First-principles data

Nb₂C (P3̄m1, #164), +0.5% isotropic strain within the (0001) plane
functional: r2SCAN
D(E) averaged from about 0.2 eV below to about 0.2 eV above E_F: 0.339 states/eV per atom
elastic strain energy: 1.119 meV atom⁻¹
half-trace of the in-plane stress tensor (compression negative): 2.519 GPa

MoV₅N₆ (P6̄m2, #187)
functional: r2SCAN
D(E) averaged from about 0.4 eV below to about 0.4 eV above E_F: 0.221 states/eV per atom

Al₂O₃ (R3̄, #148)
functional: GW (G0W0 from PBE)
computed band gap E_g: 8.32 eV
measured: Al2O3 (α (sapphire), R-3c): band gap = 8.8 eV

Ge3Sn (P3m1)
functional: PBE
density: 5.198 g/cm3
⟨d_NN⟩: 2.565 Å
lattice parameter a: 4.205 Å
c lattice constant: 14.04 Å
mean bond length between the Sn site and its 4 nearest neighbours: 2.736 Å

PbCaF₄ (R3̄m, #166), -1% isotropic strain within the (0001) plane
functional: PBEsol
computed band gap E_g: 4.44 eV

L12 Zn₃Ti
functional: optB88-vdW
D(E) averaged from about 0.2 eV below to about 0.2 eV above E_F: 0.815 states/eV per atom
mean magnitude of the group velocity on the Fermi surface: 3.444 10⁵ m/s
Voigt–Reuss–Hill shear modulus: 49.80 GPa
VRH Young's modulus: 128.4 GPa
elastic tensor component C11: 134.6 GPa
elastic tensor component C12: 84.56 GPa

BiScNa₂Sb (P4/nmm, #129)
functional: PBEsol
cell volume per atom: 30.2 Å³ per atom

AsGaSe₂Te, free-standing 2D crystal, biaxial in-plane strain ε = +1.5%
functional: LDA
elastic strain energy: 3.716 meV atom⁻¹
average in-plane stress (tensile positive): 1.543 N/m

NbHfSr₂O₆ (P4/mmm, #123)
functional: PBEsol
cell volume per atom: 13.4 Å³ per atom

SnZnO₃ (C2/m, #12)
functional: LDA
lattice parameter a: 12.73 Å
cell length b: 3.216 Å
c lattice constant: 5.984 Å
density: 6.485 g/cm3
⟨d_NN⟩: 1.939 Å
angle between the a and c axes of the conventional cell: 103.9 degrees

Cu₃K₃As₂ (R3̄m, #166), +3% isotropic strain within the (0001) plane
functional: GLLB-SC
m_h* (harmonic average over directions): 0.941 mₑ

ordered HfS₁.₅Te₀.₅ (P3m1, #156)
functional: PBE
computed band gap E_g: 0.00 eV

mullite-type Al₄Bi₂O₉, +2% biaxial (001) strain at constant perpendicular cell length
functional: PBEsol
half-trace of the in-plane stress tensor (compression negative): 4.902 GPa

CuAg₂Co (Ama2, #40), uniaxial strain ε = +1% along [010]
functional: PBEsol
net magnetization: 0.36 Bohr magnetons per atom

Cd₄PbS₅ (I4/mmm, #139)
functional: LDA
D(E) averaged from about 0.2 eV below to about 0.2 eV above E_F: 0.097 states/eV per atom

ordered Ge₀.₇₅Si₀.₂₅O₂ (Immm, #71), uniaxial strain ε = -1.2% along [100]
functional: PBE0@PBE
computed direct gap E_g,dir: 4.647 eV

Pb₃Mg₂As₃ (P4mm, #99)
functional: MACE-MPA-0 (machine-learned potential)
remark: without LO-TO splitting
ω_max(Γ): 212 cm^-1

ordered Cd₀.₅Zn₀.₅Te (P3m1, #156), uniaxial strain ε = -0.8% along [11̄00]
functional: PBEsol
avg. transverse strain ε_T: 0.246 %

Ti₂CN (R3̄m, #166)
functional: r2SCAN
D(E) averaged from about 0.2 eV below to about 0.2 eV above E_F: 0.322 states/eV per atom
mean magnitude of the group velocity on the Fermi surface: 6.172 10⁵ m/s

SnTiPb₂O₆ (P4/mmm, #123)
functional: PBEsol
remark: doubtful
CBM effective mass: 0.70 mₑ

TiMo7 (P2/m), +5.4% shear strain between [100] and [010]
functional: PBE+D2
computed band gap E_g: 0.00 eV

RuB₄ (Pnnm, #58), under uniaxial strain of +2.4% in the [100] direction, other dimensions fixed
functional: PBE
D(E) averaged from about 0.2 eV below to about 0.2 eV above E_F: 0.268 states/eV per atom
elastic strain energy: 5.413 meV atom⁻¹
stress along the uniaxial loading direction (positive for tension): 8.562 GPa

GeSi5N8 (I-4), +2% biaxial strain in the (110) plane
functional: PBEsol
computed band gap E_g: 3.30 eV

Si3C2Ge (P3m1)
functional: PBE
D(E) averaged from about 0.2 eV below to about 0.2 eV above E_F: 0.249 states/eV per atom

ZnMgSiO₄ (Imma, #74), -0.8% isotropic strain within the (001) plane
functional: PBEsol
maximum distance from Zn to its first-shell neighbors: 2.165 Å
lattice strain perpendicular to the (001) planes: 0.879 %

ordered Mg₀.₂Hg₀.₈S (I4̄, #82), uniaxial strain ε = -1.5% along [110]
functional: HSE06
computed direct gap E_g,dir: 1.122 eV

Ru3Al (Fm-3m)
functional: PBE
computed band gap E_g: 0.00 eV

rutile ZnF2 (P42/mnm), -3% uniaxial strain along [001]
functional: PBE
computed direct gap E_g,dir: 3.609 eV
measured: unstrained ZnF2 (P42/mnm): band gap = 7.0 eV

WMo2 (Fmmm), on the lattice of NbMo2
functional: AM05
computed band gap E_g: 0.00 eV

MoMgO₄ (I4₁/amd, #141)
functional: PBEsol
average ε_∞: 3.593
directionally averaged long-wavelength refractive index: 1.896
birefringence n_∥ − n_⊥ relative to the optic axis: 0.046
measured: MoMgO4 (C2/m): refractive index = 1.82 (powder, at 589 nm, least principal value, grain immersion in white light)

Mn₃Ge (P6₃/mmc, #194), +2.4% isotropic strain within the (101̄0) plane
functional: PBE
c lattice constant: 4.279 Å
density: 7.955 g/cm3
⟨d_NN⟩: 2.468 Å
distance from germanium to the closest atom in its first coordination shell: 2.529 Å
maximum distance from Ge to its first-shell neighbors: 2.714 Å
lattice strain perpendicular to the (101̄0) planes: -2.214 %
measured: unstrained Mn3Ge (hexagonal DO19, P63/mmc): a = 5.36, c = 4.32 Å

ordered GaSe₀.₇₅S₀.₂₅ (Pm, #6)
functional: PBE+D3(BJ)
mean bond length between the Ga site and its 4 nearest neighbours: 2.443 Å